First-principles data

r2SCAN meta-GGA predicts that Nb2CN (Fd-3m, no. 227) has an electronic DOS in a window of about ±0.4 eV centered on the Fermi energy of 0.341 states/eV per atom. DFT (PBE) gives Ni4CoSi10 (C2/m, no. 12) (+1% biaxial strain in the (001) plane, other dimensions held) an electronic DOS in a window of about ±0.4 eV centered on the Fermi energy of 0.241 states/eV per atom, a total energy per atom referenced to zero strain of 2.733 meV atom⁻¹ and an average of the two in-plane principal stresses (tension taken as positive) of 3.231 GPa. vdW-DF-C09 predicts that Ni6Pd3Fe2Mn (Pmm2, no. 25) (+1.6% biaxial strain in the (001) plane) has an electronic DOS in a window of about ±0.4 eV centered on the Fermi energy of 0.823 states/eV per atom, a degree of spin polarisation around E_F of -42.35 % and a maximum atom-resolved spin moment of 3.381 μ_B. r2SCAN meta-GGA predicts that Au3Sr2Sb3O8 (R32, no. 155) has an electronic DOS in a window of about ±0.4 eV centered on the Fermi energy of 0.343 states/eV per atom. DFT-LDA predicts that SnO2 (Pbcn, no. 60) (on the lattice of PbO2) (remark: doubtful: it relaxed to a cell whose proportions differ from the given one's by over 8%) has an electronic DOS in a window of about ±0.4 eV centered on the Fermi energy of 0.028 states/eV per atom. DFT (PBEsol) predicts that W2MoO9 (P4/mmm) has an electronic DOS in a window of about ±0.4 eV centered on the Fermi energy of 0.106 states/eV per atom. DFT (PBE) gives Ba2LaFe3O9 (P-3m1) an electronic DOS in a window of about ±0.4 eV centered on the Fermi energy of 0.293 states/eV per atom, a degree of spin polarisation around E_F of -39.95 % and a maximum atom-resolved spin moment of 2.895 μ_B. r2SCAN meta-GGA gives Al2TiBi3O9 (P4/mmm, no. 123) (at 12 GPa) an electronic DOS in a window of about ±0.4 eV centered on the Fermi energy of 0.181 states/eV per atom. DFT (PBEsol) gives WSi2C3 (P3m1, no. 156) (remark: doubtful: the average over energy may be far from the value at the Fermi level itself, and can even change the other way) an electronic DOS in a window of about ±0.4 eV centered on the Fermi energy of 0.302 states/eV per atom. DFT (PBEsol) predicts that VTa2N3 (P-6m2, no. 187) has an electronic DOS in a window of about ±0.4 eV centered on the Fermi energy of 0.381 states/eV per atom. DFT (PBEsol) gives VMo2N3 (P-3m1) an electronic DOS in a window of about ±0.4 eV centered on the Fermi energy of 0.465 states/eV per atom and an energy relative to the P-6m2 ordering of -12.14 meV atom⁻¹. DFT (PBE) gives Ti6CN5 (C2/m, no. 12) (+2% biaxial strain in the (100) plane) an electronic DOS in a window of about ±0.4 eV centered on the Fermi energy of 0.373 states/eV per atom. DFT-LDA predicts that GaIn2 (Fmmm, no. 69) (Fmm2 order) has an electronic DOS in a window of about ±0.4 eV centered on the Fermi energy of 0.415 states/eV per atom and an energy relative to the Fmmm ordering of 0.000 meV atom⁻¹. r2SCAN meta-GGA predicts that Ni2Ti2GeSi (P21/m, no. 11) (-1% biaxial strain in the (010) plane) (remark: doubtful: the average over energy may be far from the value at the Fermi level itself, and can even change the other way) has an electronic DOS in a window of about ±0.4 eV centered on the Fermi energy of 0.489 states/eV per atom. rev-vdW-DF2 gives ReMo2ZrS8 (P3m1, no. 156) (+2.4% biaxial strain in the (0001) plane) (remark: doubtful) an electronic DOS in a window of about ±0.4 eV centered on the Fermi energy of 0.279 states/eV per atom. DFT (PBE) predicts that L10 PtCo (spins alternating (110) planes) has an electronic DOS in a window of about ±0.4 eV centered on the Fermi energy of 2.058 states/eV per atom, a maximum atom-resolved spin moment of 1.424 μ_B, an orientationally averaged unscreened plasma frequency of 5.276 eV, an intraband plasma energy for polarisation parallel to the basal plane of 5.313 eV, an ω_p ∥ c of 5.201 eV and a product of resistivity and electron mean free path, averaged over directions of 5.130 10⁻¹⁶ Ω m². Experiment gives PtCo (P4/mmm) an ordered moment of 1.7 μB (for Co, on a powder). PBE+D3(BJ) predicts that Nb2W2Se7Te (Pm, no. 6) (-3% biaxial strain in the (001) plane) has an electronic DOS in a window of about ±0.4 eV centered on the Fermi energy of 0.513 states/eV per atom, a total energy per atom referenced to zero strain of 23.70 meV atom⁻¹ and an average of the two in-plane principal stresses (tension taken as positive) of -6.009 GPa. DFT (PBEsol) predicts that BaFe2S3 (Cmcm) (on the lattice of BaFe2Se3) has an electronic DOS in a window of about ±0.4 eV centered on the Fermi energy of 0.770 states/eV per atom. DFT-LDA predicts that CdGe2ZnO4 (P4mm, no. 99) (at 3 GPa) has an electronic DOS in a window of about ±0.4 eV centered on the Fermi energy of 0.090 states/eV per atom. DFT (PBEsol) gives Al7Rh3NbW (P312, no. 149) (remark: doubtful) an electronic DOS in a window of about ±0.4 eV centered on the Fermi energy of 0.676 states/eV per atom. r2SCAN+D3(BJ) predicts that Sn3TiSe8 (C2/m, no. 12) (remark: doubtful) has an electronic DOS in a window of about ±0.4 eV centered on the Fermi energy of 0.162 states/eV per atom. DFT (PBEsol) gives Al5Ru3Mo3 (Cm, no. 8) (+1.2% biaxial strain in the (001) plane) an electronic DOS in a window of about ±0.4 eV centered on the Fermi energy of 0.743 states/eV per atom, a total energy per atom referenced to zero strain of 2.743 meV atom⁻¹ and an average of the two in-plane principal stresses (tension taken as positive) of 2.463 GPa. DFT (PBE) gives TaTi2HfN4 (P3m1, no. 156) (+5.4% shear strain between [0001] and [1-100]) an electronic DOS in a window of about ±0.4 eV centered on the Fermi energy of 0.374 states/eV per atom, a total energy per atom referenced to zero strain of 9.711 meV atom⁻¹ and a shearing stress of 5.454 GPa. r2SCAN meta-GGA predicts that spinel Ni3O4 (+3% biaxial strain in the (001) plane) has an electronic DOS in a window of about ±0.4 eV centered on the Fermi energy of 0.645 states/eV per atom, a total energy per atom referenced to zero strain of 10.32 meV atom⁻¹ and an average of the two in-plane principal stresses (tension taken as positive) of 5.341 GPa. DFT (PBEsol) predicts that β-pyrochlore Os2CsO6 (+3% biaxial strain in the (001) plane, other dimensions held) has an electronic DOS in a window of about ±0.4 eV centered on the Fermi energy of 0.644 states/eV per atom, a total energy per atom referenced to zero strain of 24.94 meV atom⁻¹ and an average of the two in-plane principal stresses (tension taken as positive) of 8.919 GPa. revPBE gives Ru2Co3AgAl6 (P-3m1) an electronic DOS in a window of about ±0.4 eV centered on the Fermi energy of 0.465 states/eV per atom, a degree of spin polarisation around E_F of -2.62 % and a maximum atom-resolved spin moment of 0.518 μ_B. DFT (PBE) predicts that In9Ni2K (P6/mmm, no. 191) (+2% biaxial strain in the (11-20) plane) has an electronic DOS in a window of about ±0.4 eV centered on the Fermi energy of 0.342 states/eV per atom. DFT (PBE) predicts that monoclinic MoTe2 (+4.5% biaxial strain in the (001) plane) has an electronic DOS in a window of about ±0.4 eV centered on the Fermi energy of 0.432 states/eV per atom. r2SCAN meta-GGA gives Cu2CoAl (P-3m1) (+1.5% uniaxial strain along [0001]) an electronic DOS in a window of about ±0.4 eV centered on the Fermi energy of 0.455 states/eV per atom, a maximum atom-resolved spin moment of 1.998 μ_B, a total energy per atom referenced to zero strain of 2.159 meV atom⁻¹ and a uniaxial stress σ (positive in tension) of 3.890 GPa. DFT (PBEsol) gives Ta2TiHfSi8 (Pm, no. 6) (-1.2% biaxial strain in the (001) plane) an electronic DOS in a window of about ±0.4 eV centered on the Fermi energy of 0.407 states/eV per atom. rSCAN predicts that V3WO8 (Pmmm, no. 47) has an electronic DOS in a window of about ±0.4 eV centered on the Fermi energy of 0.401 states/eV per atom, a degree of spin polarisation around E_F of 86.37 % and a maximum atom-resolved spin moment of 1.629 μ_B. BLYP predicts that Si2CGe (P3m1) has an electronic DOS in a window of about ±0.4 eV centered on the Fermi energy of 0.191 states/eV per atom.